r2SCAN predicts that FeBr$_2$ (iron bromide) (P4$_2$/mnm) (remark: not the ground state) has a calculated energy gap of 0.67 eV.
PBE0@PBE gives a sheet of BaSb2Te4 a calculated energy gap of 1.86 eV.
B3LYP predicts that rocksalt PbTe has a calculated energy gap of 1.52 eV. In the lab, it shows a band gap of 0.32 eV (rock salt, 300 K).
HSEsol predicts that HfTi3O8 (Cmmm) (-1.5% uniaxial strain along [010]) has a calculated energy gap of 3.42 eV.
PBEsol gives bronze-phase TiO$_2$ a calculated energy gap of 2.84 eV. As measured, it has a band gap of 3.0 eV (TiO2 (B), n-type).
PBE predicts that Pt$_4$GeSi$_3$ (Pm) (+1.2% uniaxial strain along [100]) has a calculated energy gap of 0.00 eV.
r2SCAN+D4+SOC gives Rb$_6$BiAs (rubidium bismuth arsenide) (P4/mmm) a calculated energy gap of 0.19 eV.
r2SCAN predicts that Hf2SnO6 (P-3m1) has a calculated energy gap of 3.21 eV.
PBE+D3 gives GaAl$_2$N$_3$ (gallium aluminum nitride) (P3m1) (+1% biaxial strain in the (0001) plane) a calculated energy gap of 2.77 eV. When GaAl2N3 (alloy, P63mc) is measured, the band gap is 4.87 eV (film, optical transmittance and reflectance).
GLLB-SC gives Y2VPO8 (I-4m2) (-3% biaxial strain in the (001) plane, other dimensions held) a calculated energy gap of 5.04 eV.
LDA predicts that LiNbO2 (P63/mmc) (+1% biaxial strain in the (0001) plane) has a calculated energy gap of 1.54 eV.
PBE0 gives In$_2$CS (P3m1) a calculated energy gap of 1.10 eV.
HSE06@PBE gives Sn$_3$S$_5$Se (P3m1) (+3% uniaxial strain along [0001]) a calculated energy gap of 1.41 eV.
TPSS gives intermetallic CoCu (Fd$\bar{3}$m) a calculated energy gap of 0.00 eV.
r2SCAN gives HgSO$_4$ (Pmn2$_1$) a calculated energy gap of 1.99 eV. When it is measured, the band gap is 4.13 eV (298 K, UV-Vis-NIR transmittance).
WC predicts that intermetallic Y$_2$RhZn (P4/mmm) has a calculated energy gap of 0.00 eV.
GFN1-xTB (tight binding) predicts that B$_2$NAs (P$\bar{4}$m2) (-1% biaxial strain in the (110) plane) has a calculated energy gap of 1.96 eV.
PBE+D3(BJ)+SOC gives α-Sn (Fd-3m) (+3% uniaxial strain along [111], other dimensions held) a calculated energy gap of 0.00 eV. When unstrained Sn (Fd-3m) is measured, the band gap is 0 eV (at an unstated temperature).
GW (G0W0 from PBE) gives rocksalt NaCl (Fm$\bar{3}$m) (+3% uniaxial strain along [111]) a calculated energy gap of 8.00 eV. As measured, unstrained NaCl (Fm-3m) has a band gap of 8.97 eV.
r2SCAN gives KInHf$_2$O$_6$ (potassium indium hafnium oxide) (P4/mmm) a calculated energy gap of 0.48 eV.
HSEsol gives Ba$_2$ScNbO$_6$ (barium scandium niobium oxide) (P4/mmm) a calculated energy gap of 1.76 eV.
PBEsol gives rock-salt AgCl (Fm-3m) a calculated energy gap of 0.73 eV. As measured, it has a band gap of 3.2 eV (298 K).
HSE06 predicts that Sc2GaAlSe6 (R3) has a calculated energy gap of 1.78 eV.
RPBE predicts that Hg$_4$STe$_3$ (P$\bar{4}$m2) (on the lattice of Cd4STe3) has a calculated energy gap of 0.00 eV.
PBEsol gives Pd$_2$Co$_2$GeSi (P$\bar{6}$m2) (remark: not the ground state) a calculated energy gap of 0.00 eV.
r2SCAN gives NbTi$_3$O$_8$ (niobium titanium oxide) (C2/m) a calculated energy gap of 0.00 eV.
LDA predicts that intermetallic ZrIr$_4$Hg (F$\bar{4}$3m) has a calculated energy gap of 0.00 eV.
revPBE gives GdNi$_3$B (gadolinium nickel boride) (Pm$\bar{3}$m) a calculated energy gap of 0.00 eV.
PBE predicts that intermetallic Mn$_3$Sn (P6$_3$/mmc) (+1% biaxial strain in the (0001) plane) has a calculated energy gap of 0.00 eV.
HSE06@PBE predicts that Hf$_3$N$_4$ (hafnium nitride) (I$\bar{4}$3d) has a calculated energy gap of 2.99 eV. When Hf3N4 (cubic Th3P4 type, I-43d) is measured, the band gap is 1.8 eV (nearly direct; spectroscopy combined with theory, soft X-ray spectroscopy).
LDA gives intermetallic Ag$_2$NiSn (Fm$\bar{3}$m) (at 6 GPa) a calculated energy gap of 0.00 eV.
r2SCAN+rVV10 gives AgSbNb$_2$O$_7$ (I$\bar{4}$m2) (at 2.5 GPa) a calculated energy gap of 1.37 eV.